Simulation summary

crystal & space group & system & method & result & lab value \\
\hline
cubic CsPbBr3 & Pm-3m & - & MACE-MPA-0 (machine-learned potential) & atomic volume 43.5 Å³/atom & volume = 40.45 Å³/atom (diffraction) \\
monoclinic Cd2Hg3S2Se2Te & Pm, No. 6 & at 3 GPa & HSE06 hybrid DFT & computed energy gap 0.53 eV & - \\